Computed values

According to HSE06, Co2 Ge2 Sn1 in P-3m1, #164 (in the unit cell of Co2GaGe2) has a computed bandgap energy of 0.00 eV.

At the HISS level, Bi2 Hf1 O6 Sr1 in R3, #146 (remark: without LO-TO splitting) shows a highest Γ-point phonon frequency of 668 1/cm.

At the PBEsol level, Bi1 Ga2 Nb4 Rh4 Sb1 in I-4, #82 shows an E_f of -0.42 eV atom⁻¹.

According to PBEsol, AgY2ScC in P4/mmm has a lowest optical phonon frequency at Γ (imaginary shown as negative) of 65.47 1/cm.

At the PET-MAD-S 1.6 (machine-learned potential) level, Ag1 F6 Fr2 Ga1 in Fm-3m, #225 shows an E_f of -2.68 eV atom⁻¹.

At the r2SCAN+rVV10 level, Bi3 Ni4 P1 Te4 in P3m1, #156 shows a calculated density of 8.528 g/cm^3, an average nearest-neighbor distance of 2.460 angstrom, a unit cell dimension a of 7.684 angstrom, a unit-cell edge length c of 5.343 angstrom, a mean separation ⟨d⟩ between phosphorus and its 3 closest neighbors of 2.244 angstrom and a mean separation ⟨d⟩ between bismuth and its 3 closest neighbors of 2.669 angstrom.

At the r²SCAN level, Mg1 Pb1 S3 Sn1 in Imm2, #44 shows an E_f of -0.87 eV atom⁻¹.

At the WC level, Ba1 Ni1 Si2 in R3m, #160 shows a volume per atom of 20.4 Å³/atom.

At the PBEsol+SOC level, Al1 Co4 Nb1 in F-43m, #216 shows a D(E) averaged from about 0.2 eV below to about 0.2 eV above E_F of 1.223 states/eV per atom.

At the r²SCAN level, α-V2O5 (remark: without LO-TO splitting) shows a highest Γ-point phonon frequency of 1055 1/cm. As measured, V2O5 (Pmmn) has a highest zone-centre phonon of 996 cm⁻¹ (layered V2O5 (PDF 41-1426), powder, operando Raman spectroscopy).

At the HISS level, O2 Zr1 in Pbca, #61 (in the unit cell of SnO2) shows a computed bandgap energy of 6.45 eV. In experiments on O2 Zr1 (phase not stated), the band gap is 5.8 eV (gate oxide).

According to PBEsol, Cd1 H5 Rb3 in I4/mcm, #140 has an electron band mass of 0.54 m_e.

At the PBE0 level, SrCaAl2Si2O8F2 in C2 (-2.25% biaxial strain in the (010) plane) shows a computed E_g (direct) of 8.115 eV.

At the HSE06 level, Al3 Cu1 Pt1 Ru1 in I4/mmm, #139 shows a bulk modulus K of 181 GPa.

According to GFN1-xTB (tight binding), In3 P2 in R-3m, #166 (remark: without LO-TO splitting) has a highest Γ-point phonon frequency of 283 1/cm.

According to PBEsol, Cu2InSnSb2 in R3m (on the lattice of Au2InSnSb2) has a lowest optical phonon frequency at Γ (imaginary shown as negative) of 44.15 1/cm.

At the r²SCAN level, Cu2 O2 Sn1 in C2/c, #15 (in the unit cell of Cu2PbO2) (remark: without LO-TO splitting) shows a highest Γ-point phonon frequency of 558 1/cm.

According to PBEsol, In1 N3 Sc2 in P2_1/m, #11 (remark: without LO-TO splitting) has a highest Γ-point phonon frequency of 623 1/cm.

According to TPSS, AgCuTl2Se4 in I-42m has a D(E) averaged from about 0.4 eV below to about 0.4 eV above E_F of 0.224 states/eV per atom.

At the r²SCAN level, As4 Ba1 Mg2 Sr2 in C2/m, #12 shows a mean separation ⟨d⟩ between barium and its 6 closest neighbors of 3.284 angstrom and a mean separation ⟨d⟩ between strontium and its 6 closest neighbors of 3.303 angstrom.

At the LDA+U level, Ba10SrLa in I4/mmm shows a D(E) averaged from about 0.4 eV below to about 0.4 eV above E_F of 1.491 states/eV per atom.

At the PET-OMAD-S (machine-learned potential) level, C15b Laves phase MgCu4Sn (-2% (001) biaxial strain) shows a volume per atom of 13.8 Å³/atom.

At the HISS level, Cs3 F4 Fr3 H2 in C2/m, #12 shows a computed bandgap energy of 4.29 eV.

According to LDA, Br2 Cl4 Cs1 In1 Zn1 in C2, #5 (remark: doubtful) has a hole effective mass (harmonic mean over directions) of 2.620 m_e.